{"formula": "GeSi2N4", "sg": "P21/m", "case": "C substituting for N (site 3 of 4), 1 in 16", "xc": "WC", "remark": "doubtful: it includes the strain energy of another functional's geometry", "substitution energy [eV]": 3.5}
{"formula": "cubic SrHfO3", "sg": "Pm-3m", "case": "neutral Hf vacancy, 40-atom cell, from the pure elements", "xc": "SevenNet-0 (machine-learned potential)", "formation energy [eV]": 16.5}
{"formula": "rock-salt TiN", "sg": "Fm-3m", "case": "(110) surface, 10.4 Å film", "xc": "PET-OMAD-S (machine-learned potential)", "surface energy [J/m2]": 3.0}
{"formula": "dibarium nitride (Ba₂N)", "sg": "#166", "xc": "PBEsol", "volume [Å³/atom]": 34, "experimental value": "volume 35.03 Å³/atom (293 K, diffraction)"}
{"formula": "tantalum iridium silicide TaIrSi₂", "sg": "#31", "case": "(010) slab, 11.2 Å thick film", "xc": "PBEsol", "work function [eV]": 4.4}
{"formula": "1T-titanium diselenide", "sg": "#164", "case": "two-dimensional (2D) nanosheet, 4 monolayers", "xc": "SCAN", "remark": "doubtful", "work function [eV]": 5.5}
{"formula": "Ga₂PAs", "sg": "#160", "case": "neutral phosphorus vacancy defect (site 1 of 2), supercell size: 32 atoms, reference: pure elements", "xc": "PBEsol", "remark": "doubtful: it includes the strain energy of another functional's geometry", "formation energy [eV]": 2.8}
{"formula": "fcc silver", "case": "substitutional barium, x_Ba = 3.7%", "xc": "r2SCAN", "remark": "doubtful: the k-mesh, or the interpolation on it, may be too coarse", "density of states within about 0.4 eV of the Fermi level [states/eV per atom]": 0.290}